spinel Zn2SnO4 (Fd-3m): calculated and measured properties

Bulk modulus
- calculated, r2SCAN: 174 GPa
- calculated, MACE-MPA-0 (machine-learned potential): 152.6 GPa
- calculated, PBEsol: 167.1 GPa
- experiment: 150 GPa (inverse cubic spinel, 300 K, high-pressure synchrotron powder XRD)

Lattice constant a
- calculated, r2SCAN: 8.639 Å
- calculated, PBEsol: 8.632 Å
- experiment: 8.657 Å (inverse spinel, X-ray powder diffraction)

Density
- calculated, PBEsol: 6.433 g/cm³
- calculated, r2SCAN: 6.458 g/cm³
- experiment: 6.393 g/cm³ (spinel, X-ray density)